## Ba2GeSi3O10 (space group P21)
r2SCAN+rVV10 results
bulk modulus B: 57 GPa

## Ca3ZnAl4O10 (space group Pca21)
DFT (r2SCAN) results
bulk modulus B: 105 GPa

## Ba2InO3I (space group P4/nmm)
DFT (r2SCAN) results
bulk modulus B: 32 GPa

## Sc3Ir2In3 (space group P-62m)
r2SCAN+rVV10 results
bulk modulus B: 114 GPa

## ThSiTe (space group I4/mmm, no. 139)
DFT (r2SCAN) results
bulk modulus B: 76 GPa

## NiGaAlO4 (space group P4122)
DFT (r2SCAN) results
bulk modulus B: 221 GPa

## BaMgCdSe<sub>3</sub> (space group Cmcm, no. 63)
r2SCAN+rVV10 results
bulk modulus B: 43 GPa

## MnN (space group F-43m, no. 216)
DFT (r2SCAN) results
bulk modulus B: 157 GPa
expt.: MnN (I4/mmm): bulk modulus 173 GPa (powder, X-ray diffraction in a diamond anvil cell)

## ScMnSi (space group P-62m)
DFT (r2SCAN) results
bulk modulus B: 97 GPa

## orthorhombic perovskite CdHfO<sub>3</sub>
DFT (r2SCAN) results
bulk modulus B: 189 GPa

## La<sub>2</sub>OSe<sub>2</sub> (space group P2<sub>1</sub>/c, no. 14)
DFT (r2SCAN) results
bulk modulus B: 73 GPa

## Li<sub>4</sub>Co<sub>3</sub>Ti<sub>3</sub>O<sub>7</sub>(TeO<sub>6</sub>)(TeO<sub>3</sub>) (space group Cm, no. 8)
r2SCAN+U results
bulk modulus B: 107 GPa

## trigonal Te (space group P3<sub>1</sub>21, no. 152)
r2SCAN+rVV10 results
bulk modulus B: 25 GPa
expt.: bulk modulus 24 GPa

## Ti<sub>2</sub>VIn (space group Cmcm, no. 63)
r2SCAN+rVV10 results
bulk modulus B: 109 GPa

## La4Ru (space group Pnma)
r2SCAN+rVV10 results
bulk modulus B: 29 GPa

## Y<sub>2</sub>AsO (space group Pmmn, no. 59)
DFT (r2SCAN) results
bulk modulus B: 91 GPa

## TiGeO<sub>4</sub> (space group I4<sub>1</sub>md, no. 109)
DFT (r2SCAN) results
bulk modulus B: 242 GPa

## Sr6CdZr(BO3)6 (space group R-3)
DFT (r2SCAN) results
bulk modulus B: 77 GPa

## Cu<sub>4</sub>Al<sub>3</sub> (space group R-3, no. 148)
DFT (r2SCAN) results
bulk modulus B: 142 GPa

## CaCu<sub>6</sub>Ge<sub>2</sub> (space group P4/mmm, no. 123)
DFT (r2SCAN) results
bulk modulus B: 105 GPa

## 1T-ZrS<sub>2</sub>
r2SCAN+rVV10 results
bulk modulus B: 37 GPa
expt.: bulk modulus 32.7 GPa (powder, synchrotron XRD without pressure medium)

## Zr<sub>4</sub>Al<sub>2</sub>S (space group C2/m, no. 12)
DFT (r2SCAN) results
bulk modulus B: 119 GPa

## NaNi<sub>5</sub>Ge<sub>3</sub> (space group Cmcm, no. 63)
DFT (r2SCAN) results
bulk modulus B: 115 GPa

## tetragonal perovskite TiSnO3 (space group P4mm)
DFT (r2SCAN) results
bulk modulus B: 75 GPa
expt.: TiSnO3 (R-3): bulk modulus 23 GPa (synchrotron powder diffraction in a diamond anvil cell to 19 GPa)

## LaSnBi (space group Cmcm, no. 63)
r2SCAN+rVV10 results
bulk modulus B: 57 GPa

## Li<sub>2</sub>AgIn<sub>2</sub> (space group R-3m, no. 166)
DFT (r2SCAN) results
bulk modulus B: 49 GPa

## K2S2 (space group P-62m)
r2SCAN+rVV10 results
bulk modulus B: 22 GPa

## Ga<sub>3</sub>AsTe<sub>3</sub> (space group Cm, no. 8)
r2SCAN+rVV10 results
bulk modulus B: 43 GPa

## Ca<sub>3</sub>NiMnO<sub>6</sub> (space group R-3c, no. 167)
DFT (r2SCAN) results
bulk modulus B: 136 GPa

## delta-Y<sub>2</sub>S<sub>3</sub>
DFT (r2SCAN) results
bulk modulus B: 71 GPa

## Ba4Au7(BF4)F28 (space group P1)
DFT (r2SCAN) results
bulk modulus B: 27 GPa

## AlTaO<sub>4</sub> (space group C2/m, no. 12)
DFT (r2SCAN) results
bulk modulus B: 202 GPa